DFT results

Ag6Cu32K (P-3m1)
functional: r2SCAN
total magnetic moment per atom: 0.00 μ_B/atom

C14 Laves phase Cu3Mg2Si, (20-21) surface
functional: r2SCAN
surface formation energy: 1.48 J m⁻²

CuLi2P (P63/mmc)
functional: HSE06
volumetric mass density: 3.32 g/cm3
E_compound − E_competing phases: -68 meV per atom

InHgCuTe3 (Cm)
functional: r2SCAN+rVV10
atomic volume: 31.4 Å^3/atom

Pd7Sc2Nb12Mo8Se8S32 (R3m), (0001) surface
functional: r2SCAN
surface formation energy: 0.04 J m⁻²

Zr2Y3RbO9 (P21/m)
functional: PBEsol
atomic volume: 14.0 Å^3/atom

schiavinatoite (NbBO4)
functional: r2SCAN
atomic volume: 8.9 Å^3/atom
expt.: volume 8.81 Å³/atom (diffraction)

AlMnTi (Imma), (013) surface
functional: r2SCAN
surface formation energy: 1.89 J m⁻²

AgLa2CsSe4 (Cmcm), elements: metals
functional: r2SCAN
lowest E_f (antisite pair): 2.28 eV

KCsSi2 (I41/acd)
functional: HSE06
calculated energy band gap: 1.62 eV

ReNiSbO7 (P-3)
functional: r2SCAN+U+rVV10
maximum atomic magnetic moment μ_max: 1.72 μB
magnetisation μ0M: 0.00 T
FM stabilisation energy against the most favourable competing order: -2 meV per magnetic atom

Hf2SnO5 (P21/c), (100) surface
functional: r2SCAN
surface formation energy: 0.11 J m⁻²

Y6Ni23 (R3m)
functional: r2SCAN
remark: the magnetic order is undecided
magnetisation μ0M: 0.20 T
abs(P(EF)): 43 %
FM stabilisation energy against the most favourable competing order: 1 meV per magnetic atom

Sc3Hf2N (P63/mmc)
functional: r2SCAN
remark: the magnetic order is undecided
maximum atomic magnetic moment μ_max: 0.37 μB
magnetisation μ0M: 0.17 T
abs(P(EF)): 18 %
FM stabilisation energy against the most favourable competing order: 0.0 meV per magnetic atom

V4Sr7O17 (R-3m), (01-12) surface
functional: r2SCAN+rVV10
ionization potential (IP): 7.04 eV

Cr2AlO6 (P42/mnm), (101) surface
functional: r2SCAN
surface formation energy: 0.32 J m⁻²